DFT results

Calculations on LiBO2 (#14) with BEEF-vdW yield a volume of 9.9 A^3/atom. Experiment gives it a volume of 9.26 Å³/atom (diffraction).
With DFT-PBEsol, we obtain for Th2S3 (#62) a volume of 22.4 A^3/atom. Measurements on it find a volume of 23.61 Å³/atom (diffraction).
With DFT (r2SCAN), we obtain for Heusler Ru2TiSn a volume of 15.3 A^3/atom.
Calculations on AlB2-type MgB2 (#191) with revPBE yield a volume of 9.8 A^3/atom. When it is measured, the volume is 9.68 Å³/atom (diffraction).
Calculations on YAl2 (#227) with r2SCAN0 yield a volume of 20.1 A^3/atom.
With MS2, we obtain for NaB3O5 (#14) a volume of 11.1 A^3/atom. Measurements on it find a volume of 11.12 Å³/atom (diffraction).
With r2SCAN+D4, we obtain for alpha-GeSe a volume of 23.9 A^3/atom. In the lab, GeSe (Pnma) shows a volume of 22.91 Å³/atom (diffraction).
Calculations on rocksalt NaH with vdW-DF-cx yield a volume of 14.4 A^3/atom. As measured, it has a volume of 14.53 Å³/atom (diffraction).
Calculations on rutile-type FeF2 with DFT (r2SCAN) yield a volume of 12.1 A^3/atom. In the lab, FeF2 (P42/mnm) shows a volume of 12.17 Å³/atom (diffraction).
Calculations on ferruccite (NaBF4) (Cmcm) with r2SCAN+D3 yield a volume of 11.4 A^3/atom. Measurements on NaBF4 (Cmcm) find a volume of 12.11 Å³/atom (diffraction).
Calculations on Ni3S4 (Fd-3m) with vdW-DF3-opt2 yield a volume of 14.8 A^3/atom. In experiments on it, the volume is 15.10 Å³/atom (diffraction).
Calculations on TlInP2Se6 (P-1) with DFT-PBE (remark: it relaxed far from the starting structure) yield a volume of 31.1 A^3/atom. Experiment gives it a volume of 26.06 Å³/atom (175 K, diffraction).
With LAK, we obtain for Cs3Cu2I5 (#62) a volume of 44.1 A^3/atom. In experiments on it, the volume is 42.57 Å³/atom (diffraction).
With r2SCANh, we obtain for Pd2Al (#62) a volume of 14.2 A^3/atom.
Calculations on Na2O2 (P-62m) with BEEF-vdW yield a volume of 13.0 A^3/atom. Experimentally, Na2O2 (P-62m) has a volume of 12.48 Å³/atom (diffraction).
Calculations on ZnO with optB88-vdW yield a volume of 12.2 A^3/atom. When it is measured, the volume is 11.90 Å³/atom (293 K, diffraction).
Calculations on RhGe (Pnma) with rVV10 yield a volume of 16.0 A^3/atom. As measured, it has a volume of 15.01 Å³/atom (diffraction).
Calculations on FeO (#225) with AM05 yield a volume of 9.3 A^3/atom. Experiment gives it a volume of 10.12 Å³/atom (298 K, diffraction).
Calculations on Ni3Si (#221) with vdW-DF3-opt2 yield a volume of 10.6 A^3/atom.
Calculations on Na2In2GeSe6 (#9) with revTPSS yield a volume of 29.6 A^3/atom. As measured, Na2In2GeSe6 (Cc) has a volume of 28.33 Å³/atom (293 K, diffraction).
Calculations on Ba2ZnV2O8 (#14) with revPBE+D3 yield a volume of 15.3 A^3/atom. Experiment gives it a volume of 15.12 Å³/atom (diffraction).
With hybrid DFT (HSE06), we obtain for Ba2ZnWO6 (Fm-3m) a volume of 13.4 A^3/atom. In experiments on it, the volume is 13.37 Å³/atom (diffraction).
Calculations on TlGaTe2 (#140) with DFT-PBEsol yield a volume of 29.5 A^3/atom. Experiment gives it a volume of 30.48 Å³/atom (diffraction).
Calculations on ZnSe with MACE-MPA-0 (a learned potential that was trained on PBE), at its own relaxed structure and not DFT's yield a volume of 23.7 A^3/atom. When it is measured, the volume is 22.55 Å³/atom (diffraction).